crystal	symmetry	case	expt.	method	remark	result
Mo1 W2	P-3m1, no. 164	(10-10) face, 11.6 Å film	-	PBE	-	calculated E_gap 0.00 eV
Mo2Te3Se	-	sheet	-	SevenNet-0 (machine-learned potential)	doubtful	ΔE_mix vs. isostructural 2D MoTe2 and 2D MoSe2 -9.586 meV per atom
manganese silicon nitride (MnSiN2)	Pna2_1, no. 33	Bi_{Si} center, 1 in 8	-	PBE	doubtful	ΔE_sub 6.48 eV
ordered Mg0.75Zn0.25O	R-3m, no. 166	-	-	PBEsol	-	atomic volume 9.4 Å3/atom
Ag1 Au2	P-3m1, no. 164	(0001) face, 14.1 Å film	-	r2SCAN	-	E_surf 0.75 J/m2
Ge3 Se2 Sn1 Te2	Cm, no. 8	-	-	LDA	doubtful	hole effective mass (harmonic mean over directions) 0.182 m0
Cd1 Ge1 O6 Si1 Zn1	R3, no. 146	Al_{Si} center, 1 in 4	-	PBE+D3	-	net spin magnetic moment per cell 0.998 Bohr magnetons; largest local magnetic moment (spin contribution) 0.096 Bohr magnetons
ordered Hf0.5Zr0.5O2	P2_1, no. 4	(001) face, 10.4 Å film	-	PBE	-	ionisation energy 4.36 eV
hafnium silicon telluride (HfSiTe)	P4/nmm, no. 129	(100) face, 7.3 Å film	-	WC	doubtful	D(E) averaged from about 0.2 eV below to about 0.2 eV above E_F 0.393 states/eV per atom
MgAgAs-type ScAuSn	-	-	volume 22.04 Å³/atom (diffraction)	r2SCAN	-	atomic volume 22.5 Å3/atom
Mo1 S1 Se1	P-3m1, no. 164	2D sheet, 2 layers	-	HSE06@PBE	-	ionisation energy 4.77 eV
C	Fd-3m	(111) surface, 4.1 Å film, hydrogen-capped	bulk C (diamond, Fd-3m): smallest direct gap 7.3 eV (298 K)	PBEsol	-	calculated minimum direct energy gap 3.031 eV